Computed values

Task: estimate the GGA-PBEsol result for Mn3PtPdNi (space group Pmm2) (remark: not the ground state).
Answer: density of states within about 0.2 eV of the Fermi level 0.506 states/eV per atom, spin polarisation near the Fermi level -39.71 % and largest spin moment on one atom 3.965 μB

Q: What does WC give for Tl$_3$SbTe$_3$ (space group R3m)?
A: The volume is 34 Å³ per atom.

Q: What does PW91 give for TaTiPb$_2$O$_6$ (space group P4/mmm)?
A: The density of states within about 0.2 eV of the Fermi level is 0.311 states/eV per atom, the spin polarisation near the Fermi level is 14.75 % and the largest spin moment on one atom is 0.240 μB.

Task: estimate the DFT-LDA result for Al$_2$PAs (space group P3m1).
Answer: mean electron mass 0.32 electron masses

Task: estimate the DFT-LDA result for BiLi (space group P4/mmm).
Answer: volume 22 Å³ per atom

Experiment gives KCdF3 (Pnma) a volume of 16.13 Å³/atom (diffraction).
Task: estimate the GGA-PBEsol result for cubic perovskite potassium cadmium fluoride.
Answer: volume 17 Å³ per atom

Q: What does PBE0@PBE give for a 2D form of WSTe (-0.5% biaxial strain in its plane)?
A: The calculated smallest direct gap is 2.737 eV.

Experiment gives HfSiO4 (hafnon (zircon structure), I41/amd) a formation enthalpy of -2050.6 kJ/mol (298 K, drop solution calorimetry).
Task: estimate the DFT-LDA result for HfSiO$_4$ (hafnium silicate) (space group I4$_1$md) (remark: doubtful: it includes the strain energy of another functional's geometry).
Answer: energy of formation -3.3 eV per atom